Calculated properties

Compound & Space group & Case & Functional & Remark & Result & experiment \\
\hline
Mn2AsCl & P3m1 & - & AM05 & not the ground state & net moment 2.26 μB/atom & - \\
CdI2 (cadmium iodide) & - & sheet & r2SCAN & - & calculated smallest direct gap 3.134 eV & - \\
Al3Ga2InSb6 & Cm & - & PBEsol & - & calculated smallest direct gap 0.554 eV & - \\
WMoO6 & P21/m & - & PBEsol & - & volume 13.9 Å³/atom & - \\
Bi3In5 & R3m & - & HSE06 & - & calculated band gap 0.00 eV & Bi3In5 (I4/mcm): band gap = 0 eV (a metal, no gap) \\
cubic PbHfO3 & Pm-3m & - & PET-OMAD-S (machine-learned potential) & - & shear modulus (Hill average) 87.43 GPa; Young's modulus (Hill average) 224.4 GPa; elastic constant C11 342.9 GPa; elastic constant C12 87.68 GPa; elastic constant C44 67.61 GPa; Poisson's ratio (Hill average) 0.283 & - \\
VPt2Se4Te2 & C2/m & +1.6% uniaxial strain along [010], other dimensions held & PBE+D3(BJ) & - & density of states within about 0.2 eV of the Fermi level 0.564 states/eV per atom; spin polarisation near the Fermi level 61.89 %; largest spin moment on one atom 1.545 μB; energy relative to the unstrained cell 2.024 meV/atom; uniaxial stress, positive in tension 1.984 GPa & - \\
Th2P2SeS & P21/m & at 1 GPa & r2SCAN & - & longest distance from P to its first shell of neighbours 3.215 Å; change in volume -1.041 % & - \\
zincospiroffite (Zn2Te3O8) & - & (001)-plane biaxial strain: +2% & PBEsol & - & volume 14.9 Å³/atom & unstrained Zn2Te3O8 (C2/c): volume = 14.82 Å³/atom (diffraction) \\
NiCoGeSi & Pmn2_1 & - & SevenNet-0 (machine-learned potential) & - & lowest optical phonon at the zone centre (negative if imaginary) 103.2 cm⁻¹ & - \\
CrZr2B2 & P4/mbm & fixed Nb2CrB2 cell & r2SCAN & - & calculated band gap 0.00 eV & - \\
AlMgSi & P4/nmm & - & PBEsol & - & density of states within about 0.2 eV of the Fermi level 0.346 states/eV per atom & - \\
Sn2ScKO6 & Amm2 & fixed KScTi2O6 cell & mBJ & - & hole mass (harmonic mean over directions) 1.957 m_e & - \\
Pt2Mn5Re & Amm2 & - & PBE & doubtful: it includes the strain energy of another functional's geometry & energy of formation -0.16 eV/atom & - \\
Sn8AgNi & C222 & - & vdW-DF-cx & - & density of states within about 0.2 eV of the Fermi level 0.424 states/eV per atom & - \\
W3NbSe8 & Pmm2 & under uniaxial strain of -3% in the [100] direction & r2SCAN+D3(BJ) & - & lattice constant a 3.239 Å; lattice constant b 12.99 Å; lattice constant c 5.823 Å; density 8.647 g/cm³; mean distance to the nearest neighbour 2.527 Å; shortest distance from Se to its first shell of neighbours 2.522 Å & - \\
NbHfN2 & P3m1 & - & PBEsol & - & volume 13.7 Å³/atom & - \\
rock-salt ScN & Fm-3m & +1.5% biaxial strain in the (001) plane & PBE & - & density 4.176 g/cm³; mean distance to the nearest neighbour 2.237 Å; shortest distance from N to its first shell of neighbours 2.237 Å; longest distance from N to its first shell of neighbours 2.289 Å; strain normal to the (001) plane -0.795 % & unstrained ScN (cubic, Fm-3m): density = 4.21 g/cm³ (theoretical (fully dense) density) \\
ZnMg3S4 & C2/m & (010)-plane biaxial strain: +2.4% & PBEsol & - & mean electron mass 0.34 m_e & - \\
AlGa3InY3N8 & Pm & - & PBE & - & volume 14.5 Å³/atom & - \\
SiGe & P-6m2 & - & PET-OMat-S (machine-learned potential) & - & shear modulus (Hill average) 51.68 GPa; Young's modulus (Hill average) 125.4 GPa; elastic constant C11 146.2 GPa; elastic constant C12 43.69 GPa; elastic constant C13 27.04 GPa; elastic constant C33 167.5 GPa & - \\
BaGeCO & P3m1 & - & PBE & - & density of states within about 0.2 eV of the Fermi level 0.878 states/eV per atom; mean Fermi velocity 2.307 10⁵ m/s & - \\
Cd2ZnS2Se & P3m1 & +2.25% shear strain between [0001] and [1-100] & PBE & - & mean distance to the nearest neighbour 2.511 Å; shortest distance from Zn to its first shell of neighbours 2.471 Å; longest distance from Zn to its first shell of neighbours 2.480 Å & - \\
ScPb2TaO6 & Amm2 & - & vdW-DF & - & volume 14.7 Å³/atom & - \\
AuAlSe2 & P-3m1 & - & MACE-MPA-0 (machine-learned potential) & - & energy of formation -0.27 eV/atom & - \\
δ-titanium nitride & - & - & r2SCAN & without LO-TO splitting & top optical phonon 520 cm-1 & - \\
CuMn4La & Amm2 & - & PBE & - & largest spin moment on one atom 3.390 μB & - \\
AlYSc4N6 & C2 & - & PET-OMAD-S (machine-learned potential) & - & volume 11.3 Å³/atom & - \\
CoPtNi2Si4 & Pm & - & GFN1-xTB (tight binding) & doubtful: it relaxed to a cell whose proportions differ from the given one's by over 8% & shear modulus (Hill average) 46.14 GPa; Young's modulus (Hill average) 123.1 GPa & - \\
Al4TeSe2S & - & sheet, in-plane uniaxial ε = +2%, ⊥ shortest lattice translation & PET-OMAD-S+D3(BJ) (machine-learned potential) & without LO-TO splitting & top optical phonon 452 cm-1 & - \\
SnSiGe2 & Pmm2 & - & PBEsol & doubtful: the k-mesh, or the interpolation on it, may be too coarse & density of states within about 0.2 eV of the Fermi level 0.367 states/eV per atom & - \\
PtNiLiO4 & Pmc2_1 & - & PBE+U & - & net moment 0.15 μB/atom & - \\